When unstrained InSe (P-6m2) is measured, the highest zone-centre phonon is 226 cm⁻¹ (Raman scattering).
Task: estimate the MACE-MPA-0+D3(BJ) (machine-learned potential) result for ε-InSe (P-6m2) (+1% uniaxial strain along [11-20]) (remark: without LO-TO splitting).
Answer: highest zone-center phonon frequency 222 cm⁻¹

Q: What does GGA-PBEsol give for TaSb4 (C2/c) (remark: without LO-TO splitting)?
A: The highest zone-center phonon frequency is 203 cm⁻¹.

Task: estimate the PET-OMat-S (machine-learned potential) result for Mg3BeSTe3 (R3m) (remark: without LO-TO splitting).
Answer: highest zone-center phonon frequency 422 cm⁻¹

Task: estimate the GGA-PBEsol result for AlGe2Sb (I-42d) (remark: without LO-TO splitting).
Answer: highest zone-center phonon frequency 363 cm⁻¹

Q: What does r²SCAN+rVV10 give for TiHfPtSe6 (P312) (remark: without LO-TO splitting)?
A: The highest zone-center phonon frequency is 252 cm⁻¹.

Task: estimate the r²SCAN result for In3GaAsSb3 (R3m) (on the lattice of In3GaPSb3) (remark: without LO-TO splitting).
Answer: highest zone-center phonon frequency 219 cm⁻¹

Task: estimate the r²SCAN result for Cu2In (Cmcm) (under biaxial strain of +1% in the (001) plane) (remark: without LO-TO splitting).
Answer: highest zone-center phonon frequency 221 cm⁻¹

Task: estimate the rev-vdW-DF2 result for AlTe (R3m) (remark: without LO-TO splitting).
Answer: highest zone-center phonon frequency 426 cm⁻¹

Q: What does GGA-PBEsol give for BeHg2STe2 (P3m1) (remark: without LO-TO splitting)?
A: The highest zone-center phonon frequency is 478 cm⁻¹.

Task: estimate the BEEF-vdW result for ZrPt2Zn (P4/mmm) (remark: without LO-TO splitting).
Answer: highest zone-center phonon frequency 203 cm⁻¹

Q: What does r²SCAN give for MgAg2SiSe4 (I-42m) ([001] axis strained by +3%, remaining dimensions unchanged) (remark: without LO-TO splitting)?
A: The highest zone-center phonon frequency is 405 cm⁻¹.

Task: estimate the r²SCAN result for TaNbSi (Fmmm) (remark: without LO-TO splitting).
Answer: highest zone-center phonon frequency 427 cm⁻¹

Q: What does rVV10 give for rucklidgeite (PbBi2Te4) (remark: without LO-TO splitting)?
A: The highest zone-center phonon frequency is 132 cm⁻¹.

Q: What does MACE-MPA-0 (machine-learned potential) give for LaSc2In (P4/mmm) (remark: without LO-TO splitting)?
A: The highest zone-center phonon frequency is 161 cm⁻¹.

Q: What does HSE give for NbWRu6Si4 (I4/mmm) (remark: without LO-TO splitting)?
A: The highest zone-center phonon frequency is 436 cm⁻¹.

Task: estimate the GGA-PBEsol result for In2Te3 (I4_1md) (remark: without LO-TO splitting).
Answer: highest zone-center phonon frequency 201 cm⁻¹

Q: What does GGA-PBEsol give for Ba2SrCl6 (P-62m) (remark: without LO-TO splitting)?
A: The highest zone-center phonon frequency is 228 cm⁻¹.

Task: estimate the HSE result for Ti2As (P4/nmm) (at the lattice parameters of Sc2As) (remark: without LO-TO splitting).
Answer: highest zone-center phonon frequency 271 cm⁻¹

Task: estimate the r²SCAN result for MgCd2Zn2O5 (R3m) (remark: without LO-TO splitting).
Answer: highest zone-center phonon frequency 629 cm⁻¹

Q: What does HSE give for Tl2Se (P-3m1) (at the lattice parameters of In2Se) (remark: without LO-TO splitting)?
A: The highest zone-center phonon frequency is 116 cm⁻¹.

Task: estimate the r²SCAN result for La2SnSe4 (C2/m) (at the lattice parameters of Y2SnSe4) (remark: without LO-TO splitting).
Answer: highest zone-center phonon frequency 202 cm⁻¹

Task: estimate the r²SCAN result for Ga5N2P2As (R3m) (at the lattice parameters of Al5N2P2As) (remark: without LO-TO splitting).
Answer: highest zone-center phonon frequency 643 cm⁻¹

Q: What does r²SCAN give for Al3NPAs (P3m1) (uniaxially strained by +1% along [1-100]) (remark: without LO-TO splitting)?
A: The highest zone-center phonon frequency is 715 cm⁻¹.

Q: What does r²SCAN give for rocksaline MgMoN2 (under biaxial strain of +1.6% in the (11-20) plane) (remark: without LO-TO splitting)?
A: The highest zone-center phonon frequency is 769 cm⁻¹.

Task: estimate the vdW-DF2 result for Hf2SnSSe5 (Cm) ([010] axis strained by +3%, remaining dimensions unchanged) (remark: without LO-TO splitting).
Answer: highest zone-center phonon frequency 279 cm⁻¹

Task: estimate the HSE06+D3(BJ) result for In3GaSe2S2 (Cm) (remark: without LO-TO splitting).
Answer: highest zone-center phonon frequency 304 cm⁻¹

Task: estimate the r²SCAN result for LiPt2Au9 (P-3m1) (remark: without LO-TO splitting).
Answer: highest zone-center phonon frequency 271 cm⁻¹

Task: estimate the HSE result for Li2TiF6 (P-31m) (remark: without LO-TO splitting).
Answer: highest zone-center phonon frequency 610 cm⁻¹

Task: estimate the SevenNet-0 (machine-learned potential) result for Ga2NAs (P3m1) (+0.5% biaxial strain in the (11-20) plane) (remark: without LO-TO splitting).
Answer: highest zone-center phonon frequency 455 cm⁻¹

Task: estimate the r²SCAN result for chalcopyrite ZnSiAs2 (remark: without LO-TO splitting).
Answer: highest zone-center phonon frequency 396 cm⁻¹

Q: What does r²SCAN give for Mg2Zn2S3Te (Amm2) (at 2 GPa) (remark: without LO-TO splitting)?
A: The highest zone-center phonon frequency is 405 cm⁻¹.

Task: estimate the r²SCAN result for Ge2BiSbTe5 (Cm) (remark: without LO-TO splitting).
Answer: highest zone-center phonon frequency 168 cm⁻¹